PBEsol predicts that TlGaP2 (R3m) (remark: without LO-TO splitting) has an ω_max(Γ) of 344 cm⁻¹. PBE gives cubic AlN (F-43m) (remark: without LO-TO splitting) an ω_max(Γ) of 638 cm⁻¹. In experiments on AlN (F-43m), the highest zone-centre phonon is 646 cm⁻¹ (film, infrared spectroscopic ellipsometry). r2SCAN predicts that hcp Au (P6_3/mmc) (+3.6% shear strain between [1-100] and [0001]) (remark: without LO-TO splitting) has an ω_max(Γ) of 135 cm⁻¹. RPBE gives MgAlCH (P4/mmm) (-1.5% uniaxial strain along [110]) (remark: without LO-TO splitting) an ω_max(Γ) of 943 cm⁻¹. PBEsol gives Cs3Cl2Br (Immm) (-2.4% uniaxial strain along [100]) (remark: without LO-TO splitting) an ω_max(Γ) of 118 cm⁻¹. optB88-vdW gives Mg4PbSiO8 (F-43m) (remark: without LO-TO splitting) an ω_max(Γ) of 712 cm⁻¹. GFN1-xTB (tight binding) predicts that NbS2 (P-3m1) (+3% biaxial strain in the (0001) plane, other dimensions held) (remark: without LO-TO splitting) has an ω_max(Γ) of 327 cm⁻¹. Experimentally, unstrained NbS2 (3-layer polytype, R3m) has a highest zone-centre phonon of 450 cm⁻¹ (Raman spectroscopy). r2SCAN+D4 predicts that MgHgSe2 (P3m1) (remark: without LO-TO splitting) has an ω_max(Γ) of 275 cm⁻¹. PBEsol gives ZnSe (F-43m) (on the lattice of ZnS) (remark: without LO-TO splitting) an ω_max(Γ) of 267 cm⁻¹. Experiment gives unstrained ZnSe (zinc blende, F-43m) a highest zone-centre phonon of 205 cm⁻¹ (powder, 300 K, Raman scattering). LDA gives BiNbC2 (R3m) (remark: without LO-TO splitting) an ω_max(Γ) of 726 cm⁻¹. SevenNet-0 (machine-learned potential) predicts that NbMo (Pm-3m) (remark: without LO-TO splitting) has an ω_max(Γ) of 134 cm⁻¹. PET-OMat-S (machine-learned potential) predicts that CoCu5Sn6 (P-3m1) (remark: without LO-TO splitting) has an ω_max(Γ) of 228 cm⁻¹.